Calculated properties

| formula | symmetry | system | theory | remark | result | lab value |
|---|---|---|---|---|---|---|
| orthorhombic SrS₂ | Immm | - | PBEsol+D3(BJ) | - | calculated min. direct gap 1.410 eV | - |
| rhombohedral Cd₄ZnS₂Se₃ | R3m | - | Stillinger-Weber (force field) | - | mean atomic volume 25.4 Å3/atom | - |
| orthorhombic TiSSe | Pmn2₁ | - | rev-vdW-DF2 | - | density of states within about 0.4 eV of the Fermi energy 0.329 states/eV per atom | - |
| orthorhombic Nb₂Ta₂AsP₃ | Pmm2 | - | PBEsol | - | incompressibility 204 GPa | - |
| tetragonal Zr₂LuN₃ | I4/mmm | - | r2SCAN | - | density of states within about 0.2 eV of the Fermi energy 0.253 states/eV per atom; unscreened plasma energy averaged over polarisation directions 6.627 eV; ħω_p,ab 7.287 eV; Drude ħω_p (c-axis component) 5.052 eV; ⟨ρλ⟩ (orientational average) 10.60 10⁻¹⁶ Ω m²; bulk resistivity × MFP, basal plane 8.988 10⁻¹⁶ Ω m² | - |
| hexagonal KGeSb | P6₃mc | - | r2SCAN-L | - | electron effective mass 0.09 mₑ | - |
| trigonal Bi₂TiHf₃P₂ | P3m1 | - | PBEsol | without LO-TO splitting | ω_max(Γ) 397 cm^-1 | - |
| antiperovskite Sr₃NSb | Pm3̄m | -3% (001) biaxial strain | PBEsol | - | mean atomic volume 25.7 Å3/atom | - |
| monoclinic Ca₅SeS₃Te | Cm | lattice fixed to that of Sr₅SeS₃Te | RS-DDH | - | calculated min. direct gap 3.974 eV | - |
| hexagonal InZnTi₄P₂ | P6̄m2 | - | rVV10+U | - | density of states within about 0.2 eV of the Fermi energy 0.703 states/eV per atom | - |
| rhombohedral LuBaTe₂ | R3̄m | lattice fixed to that of BaLaTe₂ | HISS+SOC | - | calculated band gap Eg 0.00 eV | - |
| orthorhombic Ge₃Si₃C₂ | Pmm2 | under 3 GPa | HSE06 | - | calculated band gap Eg 0.31 eV | - |
| orthorhombic SiO₂ | Pnma | - | DD-PBE0 | - | calculated min. direct gap 9.752 eV | SiO2 (P42/mnm): optical gap = 8.75 eV (single crystal, 290 K, optical absorption threshold) |
| β-Ge₃N₄ | P6₃/m | -2% (101̄0) biaxial strain | PET-OMat-S (machine-learned potential) | - | mean atomic volume 12.4 Å3/atom | - |
| orthorhombic Rb₃ClBr₂ | Immm | - | HSE06 | - | calculated band gap Eg 5.51 eV | - |
| rhombohedral Al₂Co₆ZrY₃ | R3m | - | r2SCAN | - | mean atomic volume 15.4 Å3/atom | - |